HSEsol gives KNbS2 [P-6m2] a calculated least direct gap of 1.64 eV and a density of 4.23 g/cm³. r2SCAN gives BaZr(PO4)2 [#164] a density of 3.82 g/cm³, an energy above competing phases of 7 meV/atom and a cohesive energy of 6.17 eV/atom. HSE06 predicts that Cs3V2O5F4 [P1] has a calculated least direct gap of 3.94 eV. r²SCAN+rVV10 predicts that ReSeS [#216] has a magnetic moment of 0.00 μB per atom. PBE gives MnFe2OsPt2 [P4/mmm] a magnetic moment of 0.00 μB per atom. an independent-particle absorption spectrum (r²SCAN, shifted to HSE06's gap) gives ordered TlHg0.5Zn0.5F3 [#148] (gap: HSE06, wavelength: 589, thickness: 500) a calculated height of the onset of absorption above the band gap of 0.25 eV, a spread of the onset of absorption between polarisations of 0.00 eV, an absorption coefficient at 589 nm of 0.00 per μm, a limiting solar efficiency of a film 500 nm thick of 0.0 %, a refractive index at 589 nm of 1.86 and a birefringence at 589 nm of 0.003. In the lab, Tl3PS4 (Pnma) shows a volume of 26.53 Å³/atom (diffraction). r2SCAN gives Tl3PS4 [#63] a volume of 27.5 Å³ per atom. When AgSbTe2 (Fm-3m) is measured, the density is 7.12 g/cm³ (composition may be Ag19Sb29Te52). PBE gives D4 AgSbTe2 a density of 7.03 g/cm³, an energy above competing phases of 12 meV/atom, a cohesive energy of 2.60 eV/atom and a states at Fermi level of 0.26 per eV per atom. r²SCAN+rVV10 gives BaMg(CO3)2 [#167] a magnetic moment of 0.00 μB per atom. r²SCAN+rVV10 predicts that Cs2SnI2Br4 [I4/mmm] has a formation energy of -1.32 eV per atom. r2SCAN predicts that BaYCu2O5 [#63] has a density of 5.98 g/cm³, an energy above competing phases of 38 meV/atom, a cohesive energy of 5.24 eV/atom and a states at Fermi level of 0.26 per eV per atom. r2SCAN predicts that MgO3(O2) [#25] has a formation energy of -0.62 eV per atom. r²SCAN+rVV10 predicts that BaSc2ZrSe6 [P312] has a density of 4.38 g/cm³, an energy above competing phases of 32 meV/atom and a cohesive energy of 5.22 eV/atom. r2SCAN predicts that RbY2CuSe4 [Cmcm] has an energy to give off solid Se of 0.86 eV per Se atom and a mass that the first step gives off as Se of 6.1 %. r²SCAN+U, with Eu²⁺ and U = 5 eV gives Eu2GeSe4 [P21] a band gap with the 4f electrons by r2SCAN+U of 1.57 eV. r2SCAN gives Li2V7O9 [C2/m] a formation energy of -2.40 eV per atom. r2SCAN predicts that Sr2LaOsO6 [#2] has a density of 6.79 g/cm³, an energy above competing phases of 7 meV/atom and a cohesive energy of 5.92 eV/atom. r2SCAN gives ordered Cs0.5K0.5SrCl3 [#71] a calculated band gap of 5.87 eV. Measurements on V2O5 (Pmmn) find a volume of 12.91 Å³/atom (diffraction). r2SCAN predicts that V2O5 [C2221] has a volume of 9.9 Å³ per atom. r²SCAN+rVV10 predicts that PbBi2O6 [P-31m] has a volume of 15.8 Å³ per atom. HSE06 gives FeCrF6 [#148] a band gap by HSE06 of 3.89 eV. r²SCAN+rVV10 gives cubic Ag2O a magnetic moment of 0.00 μB per atom. PBE predicts that ScPt [#63] has a density of 10.55 g/cm³, a cohesive energy of 6.02 eV/atom and a states at Fermi level of 0.78 per eV per atom. As measured, SnO2 (P42/mnm) has a volume of 11.97 Å³/atom (diffraction). HSE06 gives SnO2 [#8] a volume of 13.3 Å³ per atom. PBE gives Sc4SiTe2 [#140] a largest atomic moment of 0.25 μB, a magnetisation of 0.13 T, a size of the spin polarisation at Fermi level of 26 % and a lead of parallel spins over the best other order of 5 meV per magnetic atom. PBE gives Na5HoTe4 [Pmmn] (remark: 4f moments left out) a magnetic moment of 0.00 μB per atom. PBE predicts that VRu2Si2 [#12] has a density of 7.56 g/cm³, an energy above competing phases of 253 meV/atom, a cohesive energy of 5.96 eV/atom and a states at Fermi level of 1.01 per eV per atom. HSE06 gives Na2H2F3(HF2) [#38] an energy above competing phases of 17 meV/atom. r2SCAN gives WReB [P4/mbm] a density of 17.77 g/cm³, a cohesive energy of 7.48 eV/atom and a states at Fermi level of 0.47 per eV per atom. HSE06 predicts that ScSn2NbO6 [#160] has a calculated least direct gap of 3.38 eV. r²SCAN+rVV10 predicts that Sn5Sb2Te6Se2 [#164] has a magnetic moment of 0.00 μB per atom. optB86b-vdW predicts that Tl2Ca(CO3)2 [P-6m2] has a formation energy of -1.69 eV per atom.